First-principles data

crystal; symmetry; case; measured; theory; remark; result
AlGe₂Sb; I4̄2d, #122; -; -; QSGW; -; theoretical direct band gap 0.939 eV
Al₂Ga₂SbAs₃; Pmm2, #25; +0.75% biaxial strain in the (001) plane; -; DD-RSH-CAM; -; theoretical direct band gap 1.386 eV
Ag₂SnSeTe₂; Cmc2₁, #36; -; -; mBEEF; doubtful: the gap is so narrow that the bands may be crossed or inverted; theoretical direct band gap 0.167 eV
InGaPSb; Pmm2; -; -; HSE06 hybrid DFT; -; theoretical direct band gap 0.343 eV
ordered Mg₀.₅Cd₀.₅S; R3m, #160; at 3 GPa; -; WC; -; theoretical direct band gap 1.876 eV
ordered Sc₀.₆Al₀.₄N; R3̄m, #166; -; -; HSE06 hybrid DFT; -; theoretical direct band gap 2.719 eV
Ge₂As₂Te₅; P3̄m1, #164; -0.75% uniaxial strain along [11-20]; -; CAM-B3LYP; -; theoretical direct band gap 2.445 eV
Rb₃YBr₆; R3̄, #148; on the lattice of Rb3ScBr6; -; HSE06 hybrid DFT; -; theoretical direct band gap 5.659 eV
rock-salt CdS; Fm3̄m, #225; -1% biaxial strain in the (110) plane; unstrained CdS (P63mc): band gap 2.42 eV (bulk); HSE06 hybrid DFT; -; "theoretical direct band gap 2.762 eV; E_strain 1.783 meV/atom; half-trace of the in-plane stress tensor (compression negative) -1.422 GPa"
ScGa₂AlN₄; Amm2, #38; -0.75% uniaxial strain along [100]; -; evGW0@r²SCAN; -; theoretical direct band gap 4.247 eV
RbCu3S2; C2/m; -; -; r²SCAN0; -; theoretical direct band gap 2.539 eV
Cu₂CdSiS₂Se₂; Fmm2, #42; -; -; GW (G₀W₀@r²SCAN); -; theoretical direct band gap 1.411 eV
Na3InP2; Ibam; -1% biaxial strain in the (001) plane; unstrained Na3InP2 (P21/c): band gap 1.37 eV (powder, UV-Vis reflectance); WC; -; theoretical direct band gap 0.847 eV
Li₂MgHgBi₂; P4̄m2, #115; -; -; LC-ωPBE; -; theoretical direct band gap 3.071 eV
B2PSb; R3m; -; -; TASK; -; theoretical direct band gap 1.284 eV
Hf₂NbV₅S₁₂; P1, #1; +3.6% biaxial strain in the (001) plane; -; HSE06 hybrid DFT; -; "theoretical direct band gap 1.430 eV; E_strain 16.82 meV/atom; half-trace of the in-plane stress tensor (compression negative) 3.414 GPa"
InGa₅As₆; P31m, #157; -; -; HSE06 hybrid DFT; -; theoretical direct band gap 1.006 eV
CoAsS₄; C2/m, #12; -; -; rVV10; doubtful: the gap is so narrow that the bands may be crossed or inverted; theoretical direct band gap 0.347 eV
CsYTe₂; P6₃/mmc, #194; -; -; AK13; -; theoretical direct band gap 2.945 eV
KLuO₂; P6₃/mmc, #194; -; -; DFT (PBEsol); -; theoretical direct band gap 3.656 eV
PbBrI; P21/m; +1% biaxial strain in the (100) plane; -; HSE06 hybrid DFT; -; theoretical direct band gap 3.178 eV
AgCuAl₂O₄; P6̄m2, #187; -0.5% biaxial strain in the (0001) plane; -; HSE06 hybrid DFT; -; theoretical direct band gap 3.569 eV
tetragonal GeS₂; I4̄2d, #122; -; -; MS0; -; theoretical direct band gap 3.391 eV
SrCuBiS₃; Cmcm, #63; -; -; HSE06 hybrid DFT; -; theoretical direct band gap 2.432 eV